First-principles data

Within PET-MAD-S 1.6+D3(BJ) (machine-learned potential), Mg3RbKGeP4 in P2 (uniaxial [001] strain of +2.4%) is found to have a V/N of 25 Å^3/atom.
GaMo2Ta in P4/mmm was studied in MS-PBEl, where its V/N equals 16 Å^3/atom.
Within DFT (PBEsol), ordered VGe0.25Sn0.75 in P-43m (remark: not the ground state) is found to have a V/N of 26 Å^3/atom.
NbKSe2 in P63/mmc was studied in BEEF-vdW, where its V/N equals 24 Å^3/atom. Experimentally, NbKSe2 (P63/mmc) has a volume of 22.34 Å³/atom (diffraction).
Ru3Pd3Ta2Si4 in I4/mmm was studied in HISS, where its V/N equals 14 Å^3/atom.
ordered AlAs0.2Sb0.8 in R3m (uniaxial [1-100] strain of +1%) was studied in PET-OMat-S (machine-learned potential), where its V/N equals 29 Å^3/atom.
Within PET-MAD-S 1.6 (machine-learned potential), SnPb4Te5 in C2/m is found to have a V/N of 35 Å^3/atom.
Within PET-OMat-S (machine-learned potential), Al3Cu2Ru in P4/mmm is found to have a V/N of 13 Å^3/atom.
PdPtCo2 in P4/mmm was studied in SevenNet-0 (machine-learned potential), where its V/N equals 13 Å^3/atom.
Within HISS+SOC, TlBaO6I in P312 is found to have a V/N of 16 Å^3/atom.
TaCaO3 in R3c was studied in MACE-MPA-0 (machine-learned potential), where its V/N equals 13 Å^3/atom.
B2 CoSi was studied in r2SCAN meta-GGA, where its V/N equals 11 Å^3/atom.
antiperovskite ZnNi3C (ε_biax = +1.6% in the (001) plane) was studied in r²SCAN-L, where its V/N equals 11 Å^3/atom.
wurtzite CdSe in P63mc (+0.75% uniaxial strain along [11-20]) was studied in DFT (PBEsol), where its V/N equals 28 Å^3/atom. In experiments on unstrained CdSe (P63mc), the volume is 28.05 Å³/atom (diffraction).
Within HISS, Ru3Nb2Mg in P4/mmm is found to have a V/N of 15 Å^3/atom.
RhMoNb6 in Cmmm was studied in PET-MAD-S 1.6 (machine-learned potential), where its V/N equals 17 Å^3/atom.
Rb2Li2CaZnSe4 in C222 was studied in PBEsol+D3(BJ), where its V/N equals 25 Å^3/atom.
Within SCAN, Fe4HfSi3 in P4/mmm (-3% biaxial strain in the (001) plane) is found to have a V/N of 11 Å^3/atom.
BaScLiSSe2 in Cmcm (-1% biaxial strain in the (100) plane) was studied in HISS, where its V/N equals 23 Å^3/atom.
Within DFT (PBEsol), CuAgF6 in P312 is found to have a V/N of 12 Å^3/atom.
Within HSE06 hybrid DFT, Lu3Sb2S in P-3m1 is found to have a V/N of 25 Å^3/atom.
Within r2SCAN meta-GGA, Ca5As7P in Cm is found to have a V/N of 25 Å^3/atom.
ZrMgO3 in Imma was studied in optPBE-vdW, where its V/N equals 12 Å^3/atom.
ZrLiRb2OF5 in I4mm was studied in HSE06 hybrid DFT, where its V/N equals 16 Å^3/atom.
Ba2AlNbO6 in Fm-3m was studied in r2SCAN meta-GGA, where its V/N equals 13 Å^3/atom.
Mg2GeSiAs4 in I-42m was studied in HSE06 hybrid DFT, where its V/N equals 24 Å^3/atom.
Within vdW-DF3-opt2, Pt2HfS3Se3 in P3m1 is found to have a V/N of 21 Å^3/atom.
Within HSE06+D3(BJ), HfZr3Se6Te2 in P3m1 is found to have a V/N of 25 Å^3/atom.
GeSiCSn in R3m was studied in HSE06 hybrid DFT, where its V/N equals 18 Å^3/atom.
CuCoRuW in Pmmm was studied in r2SCAN meta-GGA, where its V/N equals 13 Å^3/atom.
Within PET-MAD-S 1.6 (machine-learned potential), CaZn2P2 in P-3m1 (+1.5% uniaxial strain along [11-20]) is found to have a V/N of 19 Å^3/atom. Experiment gives unstrained CaZn2P2 (P-3m1) a volume of 19.31 Å³/atom (diffraction).
Within DFT (PBEsol), CsRbV2N4 in F-43m (-2% uniaxial strain along [110]) is found to have a V/N of 17 Å^3/atom.